Formula	Symmetry	Functional	Remark	Result	measured
ScMnAu$_4$	C2/m, no. 12	MACE-MPA-0 (machine-learned potential)	-	G$_{Hill}$ 45.31 GPa; Hill-averaged Young's modulus 120.8 GPa; Poisson's ratio from the Hill-averaged bulk and shear moduli 0.334; longitudinal sound speed in the polycrystalline material 3.653 km s⁻¹; S-wave velocity of the polycrystalline material 1.825 km s⁻¹; Debye temperature from elastic wave velocities 232.3 K	-
Si$_3$Ge$_5$	P$\bar{4}$3m, no. 215	GFN1-xTB (tight binding)	-	G$_{Hill}$ 37.49 GPa; Hill-averaged Young's modulus 96.22 GPa; ΔH$_{mix}$ from the Fd$\bar{3}$m end members Si and Ge -46.40 meV/atom; Poisson's ratio from the Hill-averaged bulk and shear moduli 0.283; Vickers hardness (empirical model) 5.662 GPa; longitudinal sound speed in the polycrystalline material 5.591 km s⁻¹	-
Ga4Al2As5P	P1	MACE-MPA-0 (machine-learned potential)	-	G$_{Hill}$ 35.17 GPa; Hill-averaged Young's modulus 91.33 GPa; frequency of the highest optical mode at Γ in the computed cell 373.6 cm-1; energy of mixing ΔE$_{mix}$ (reference states: Ga$_2$AlP$_3$ and Ga$_2$AlAs$_3$, both in space group Cc) 0.179 meV/atom; Poisson's ratio from the Hill-averaged bulk and shear moduli 0.299; Vickers hardness (empirical model) 5.310 GPa	-
BaSrZrTiO$_6$	Pmmm, no. 47	MACE-MPA-0 (machine-learned potential)	-	G$_{Hill}$ 89.08 GPa; Hill-averaged Young's modulus 224.8 GPa; frequency of the highest optical mode at Γ in the computed cell 744.1 cm-1; Poisson's ratio from the Hill-averaged bulk and shear moduli 0.262; longitudinal sound speed in the polycrystalline material 7.080 km s⁻¹; S-wave velocity of the polycrystalline material 4.021 km s⁻¹	-
LaScAs2O8	I-4m2	MACE-MPA-0 (machine-learned potential)	-	G$_{Hill}$ 38.58 GPa; Hill-averaged Young's modulus 103.7 GPa; frequency of the highest optical mode at Γ in the computed cell 860.8 cm-1; energy of mixing ΔE$_{mix}$ (reference states: LaAsO$_4$ and ScAsO$_4$, both in space group I41/amd) 62.18 meV/atom; Poisson's ratio from the Hill-averaged bulk and shear moduli 0.344; longitudinal sound speed in the polycrystalline material 5.934 km s⁻¹	-
Ge3CSi16	P1	SevenNet-l3i5 (machine-learned potential)	-	G$_{Hill}$ 43.56 GPa; Hill-averaged Young's modulus 111.7 GPa; frequency of the highest optical mode at Γ in the computed cell 518.5 cm-1; energy of mixing ΔE$_{mix}$ (reference states: GeSi$_4$ and CSi$_4$, both in space group Cm) 31.64 meV/atom; Poisson's ratio from the Hill-averaged bulk and shear moduli 0.282; Vickers hardness (empirical model) 6.578 GPa	-
SnGeO4	Cmmm	SevenNet-l3i5+D3(BJ) (machine-learned potential)	-	G$_{Hill}$ 102.7 GPa; Hill-averaged Young's modulus 263.4 GPa	-
CuAlHfTiO$_6$	R3, no. 146	MACE-MPA-0 (machine-learned potential)	-	G$_{Hill}$ 65.23 GPa; Hill-averaged Young's modulus 173.8 GPa; elastic stiffness constant C$_{11}$ 305.9 GPa; elastic stiffness constant C$_{12}$ 164.1 GPa; elastic stiffness constant C$_{13}$ 98.84 GPa; elastic stiffness constant C$_{33}$ 243.6 GPa	-
RbNaS$_3$	Cmc2$_1$, no. 36	MACE-MPA-0+D3(BJ) (machine-learned potential)	-	G$_{Hill}$ 9.12 GPa; Hill-averaged Young's modulus 23.93 GPa; frequency of the highest optical mode at Γ in the computed cell 455.6 cm-1; Poisson's ratio from the Hill-averaged bulk and shear moduli 0.313; longitudinal sound speed in the polycrystalline material 3.640 km s⁻¹; S-wave velocity of the polycrystalline material 1.901 km s⁻¹	-
Ru$_3$Rh	Imm2, no. 44	PET-OMat-S (machine-learned potential)	-	G$_{Hill}$ 158.2 GPa; Hill-averaged Young's modulus 400.5 GPa; frequency of the highest optical mode at Γ in the computed cell 252.3 cm-1; ΔH$_{mix}$ from the P63/mmc end members Ru and Rh 4.306 meV/atom; Poisson's ratio from the Hill-averaged bulk and shear moduli 0.266; longitudinal sound speed in the polycrystalline material 6.376 km s⁻¹	-
AgCuIn$_4$	I422, no. 97	MACE-MPA-0 (machine-learned potential)	-	G$_{Hill}$ 11.93 GPa; Hill-averaged Young's modulus 33.33 GPa; elastic stiffness constant C$_{11}$ 73.26 GPa; elastic stiffness constant C$_{12}$ 46.89 GPa; elastic stiffness constant C$_{13}$ 41.85 GPa; elastic stiffness constant C$_{33}$ 75.36 GPa	-
CaPb$_3$I$_8$	P$\bar{3}$m1, no. 164	r²SCAN+rVV10	-	G$_{Hill}$ 7.26 GPa; Hill-averaged Young's modulus 18.61 GPa; elastic stiffness constant C$_{11}$ 29.70 GPa; elastic stiffness constant C$_{12}$ 9.18 GPa; elastic stiffness constant C$_{13}$ 8.62 GPa; elastic stiffness constant C$_{33}$ 18.54 GPa	-
TaNb$_5$C$_2$N$_4$	Cm, no. 8	PET-OMat-S (machine-learned potential)	-	G$_{Hill}$ 153.3 GPa; Hill-averaged Young's modulus 388.6 GPa; frequency of the highest optical mode at Γ in the computed cell 710.4 cm-1; energy of mixing ΔE$_{mix}$ (reference states: Ta$_3$CN$_2$ and Nb$_3$CN$_2$, both in space group Amm2) -5.102 meV/atom; Poisson's ratio from the Hill-averaged bulk and shear moduli 0.268; longitudinal sound speed in the polycrystalline material 7.567 km s⁻¹	-
Li$_3$TlTe$_3$	Pm$\bar{3}$m, no. 221	PBEsol	-	G$_{Hill}$ 10.44 GPa; Hill-averaged Young's modulus 28.12 GPa; elastic stiffness constant C$_{11}$ 64.00 GPa; elastic stiffness constant C$_{12}$ 13.69 GPa; elastic stiffness constant C$_{44}$ 5.25 GPa	-
YScInN$_3$	Imm2, no. 44	MACE-MPA-0 (machine-learned potential)	-	G$_{Hill}$ 105.8 GPa; Hill-averaged Young's modulus 263.4 GPa; Poisson's ratio from the Hill-averaged bulk and shear moduli 0.244; longitudinal sound speed in the polycrystalline material 7.131 km s⁻¹; S-wave velocity of the polycrystalline material 4.148 km s⁻¹; Debye temperature from elastic wave velocities 581.5 K	-
ZrTiGeSi$_3$	C2, no. 5	PET-MAD-S 1.6 (machine-learned potential)	-	G$_{Hill}$ 82.28 GPa; Hill-averaged Young's modulus 199.8 GPa	-
coloradoite (mercuric telluride)	-	PBE	doubtful	G$_{Hill}$ 10.39 GPa; Hill-averaged Young's modulus 28.27 GPa; elastic stiffness constant C$_{11}$ 41.37 GPa; elastic stiffness constant C$_{12}$ 30.17 GPa; elastic stiffness constant C$_{44}$ 15.69 GPa; Poisson's ratio from the Hill-averaged bulk and shear moduli 0.361	shear modulus 14.7 GPa, Young's modulus 39.4 GPa (290 K, Hill average from single-crystal stiffnesses), C11 53.86 GPa (single crystal, 290 K, ultrasonic), C12 36.76 GPa (single crystal, 290 K, ultrasonic), C44 21.1 GPa (single crystal), Poisson's ratio 0.35 (290 K, Hill average from single-crystal stiffnesses)
W$_4$Ta$_3$Mo	Pm, no. 6	EAM (force field)	-	G$_{Hill}$ 114.7 GPa; Hill-averaged Young's modulus 299.4 GPa; frequency of the highest optical mode at Γ in the computed cell 303.5 cm-1; energy of mixing ΔE$_{mix}$ (reference states: WMo and WTa, both in space group Ama2) -16.67 meV/atom; Poisson's ratio from the Hill-averaged bulk and shear moduli 0.306; longitudinal sound speed in the polycrystalline material 4.931 km s⁻¹	-
ZrTiPt2Si2	Pmn21	PET-OMat-S (machine-learned potential)	-	G$_{Hill}$ 90.01 GPa; Hill-averaged Young's modulus 232.2 GPa; Poisson's ratio from the Hill-averaged bulk and shear moduli 0.290; longitudinal sound speed in the polycrystalline material 5.441 km s⁻¹; S-wave velocity of the polycrystalline material 2.961 km s⁻¹; Debye temperature from elastic wave velocities 392.1 K	-
CsRb$_3$Cl$_2$Br$_2$	I4/mmm, no. 139	PET-OMAD-S (machine-learned potential)	-	G$_{Hill}$ 7.11 GPa; Hill-averaged Young's modulus 18.28 GPa; frequency of the highest optical mode at Γ in the computed cell 116.9 cm-1; energy of mixing ΔE$_{mix}$ (reference states: Cs$_2$ClBr and Rb$_2$ClBr, both in space group P4/mmm) 2.779 meV/atom; Poisson's ratio from the Hill-averaged bulk and shear moduli 0.285; longitudinal sound speed in the polycrystalline material 2.688 km s⁻¹	-
CaMgTi$_4$O$_8$	Amm2, no. 38	MACE-MPA-0 (machine-learned potential)	-	G$_{Hill}$ 69.92 GPa; Hill-averaged Young's modulus 186.6 GPa; frequency of the highest optical mode at Γ in the computed cell 545.5 cm-1; energy of mixing ΔE$_{mix}$ (reference states: CaTi$_2$O$_4$ and MgTi$_2$O$_4$, both in space group Cmcm) 9.856 meV/atom; Poisson's ratio from the Hill-averaged bulk and shear moduli 0.335; longitudinal sound speed in the polycrystalline material 8.079 km s⁻¹	-
Cd$_2$SiGeAs$_4$	I$\bar{4}$, no. 82	LDA	-	G$_{Hill}$ 33.30 GPa; Hill-averaged Young's modulus 85.85 GPa; frequency of the highest optical mode at Γ in the computed cell 377.3 cm-1; energy of mixing ΔE$_{mix}$ (reference states: CdSiAs$_2$ and CdGeAs$_2$, both in space group I$\bar{4}$2d) -0.012 meV/atom; Poisson's ratio from the Hill-averaged bulk and shear moduli 0.289; longitudinal sound speed in the polycrystalline material 4.533 km s⁻¹	-
LaMg2In9	P-3m1	PET-OMAD-S (machine-learned potential)	-	G$_{Hill}$ 6.98 GPa; Hill-averaged Young's modulus 19.89 GPa; frequency of the highest optical mode at Γ in the computed cell 156.8 cm-1; energy of mixing ΔE$_{mix}$ (reference states: LaIn$_3$ and MgIn$_3$, both in space group Pm$\bar{3}$m) 21.71 meV/atom; Poisson's ratio from the Hill-averaged bulk and shear moduli 0.424; longitudinal sound speed in the polycrystalline material 2.780 km s⁻¹	-
Pb$_2$Si$_4$C$_5$Ge	Cm, no. 8	PET-OMat-S (machine-learned potential)	-	G$_{Hill}$ 87.78 GPa; Hill-averaged Young's modulus 214.8 GPa; frequency of the highest optical mode at Γ in the computed cell 796.2 cm-1; Poisson's ratio from the Hill-averaged bulk and shear moduli 0.224; longitudinal sound speed in the polycrystalline material 6.235 km s⁻¹; S-wave velocity of the polycrystalline material 3.720 km s⁻¹	-
In$_2$Al$_4$AsP$_5$	P3m1, no. 156	PET-OMat-S (machine-learned potential)	-	G$_{Hill}$ 39.06 GPa; Hill-averaged Young's modulus 98.99 GPa; elastic stiffness constant C$_{11}$ 125.7 GPa; elastic stiffness constant C$_{12}$ 48.72 GPa; elastic stiffness constant C$_{13}$ 35.66 GPa; elastic stiffness constant C$_{33}$ 145.8 GPa	-
CuAgBr$_2$	P$\bar{4}$m2, no. 115	GFN1-xTB (tight binding)	-	G$_{Hill}$ 7.51 GPa; Hill-averaged Young's modulus 21.33 GPa; Poisson's ratio from the Hill-averaged bulk and shear moduli 0.419; longitudinal sound speed in the polycrystalline material 3.307 km s⁻¹; S-wave velocity of the polycrystalline material 1.232 km s⁻¹; Debye temperature from elastic wave velocities 137.5 K	-
Hg4Te3Se	P-43m	PBEsol	doubtful	G$_{Hill}$ 11.07 GPa; Hill-averaged Young's modulus 30.65 GPa; Poisson's ratio from the Hill-averaged bulk and shear moduli 0.385; longitudinal sound speed in the polycrystalline material 2.731 km s⁻¹; S-wave velocity of the polycrystalline material 1.181 km s⁻¹; Debye temperature from elastic wave velocities 123.8 K	-
MgZn3Ge4O12	C2	MACE-MPA-0 (machine-learned potential)	-	G$_{Hill}$ 35.03 GPa; Hill-averaged Young's modulus 88.99 GPa; frequency of the highest optical mode at Γ in the computed cell 799.8 cm-1; energy of mixing ΔE$_{mix}$ (reference states: MgGeO$_3$ and ZnGeO$_3$, both in space group C2/c) -1.463 meV/atom; Poisson's ratio from the Hill-averaged bulk and shear moduli 0.270; longitudinal sound speed in the polycrystalline material 4.826 km s⁻¹	-
cubic gallium(III) arsenide	-	PBEsol	-	G$_{Hill}$ 43.01 GPa; Hill-averaged Young's modulus 107.0 GPa; elastic stiffness constant C$_{11}$ 109.6 GPa; elastic stiffness constant C$_{12}$ 49.62 GPa; elastic stiffness constant C$_{44}$ 54.79 GPa; Poisson's ratio from the Hill-averaged bulk and shear moduli 0.244	shear modulus 46.6 GPa, Young's modulus 120 GPa (zincblende), C11 118.8 GPa (single crystal, 300 K), C12 53.8 GPa (zinc blende, 300 K), C44 59.6 GPa (cubic, 298 K), Poisson's ratio 0.24
Cu3Au-type Cu$_3$Pt	-	PBEsol	-	G$_{Hill}$ 62.11 GPa; Hill-averaged Young's modulus 168.6 GPa; ΔH$_{mix}$ from the Fm$\bar{3}$m end members Cu and Pt -130.6 meV/atom; Poisson's ratio from the Hill-averaged bulk and shear moduli 0.357; longitudinal sound speed in the polycrystalline material 4.645 km s⁻¹; S-wave velocity of the polycrystalline material 2.189 km s⁻¹	-
CoCuAl	F$\bar{4}$3m, no. 216	EAM (force field)	-	G$_{Hill}$ 4.50 GPa; Hill-averaged Young's modulus 13.34 GPa; elastic stiffness constant C$_{11}$ 126.8 GPa; elastic stiffness constant C$_{12}$ 106.6 GPa; elastic stiffness constant C$_{44}$ 2.44 GPa	-
Au$_2$InSnBi$_2$	R3m, no. 160	SevenNet-0 (machine-learned potential)	-	G$_{Hill}$ 8.43 GPa; Hill-averaged Young's modulus 24.10 GPa; elastic stiffness constant C$_{11}$ 65.26 GPa; elastic stiffness constant C$_{12}$ 48.90 GPa; elastic stiffness constant C$_{13}$ 53.44 GPa; elastic stiffness constant C$_{33}$ 73.38 GPa	-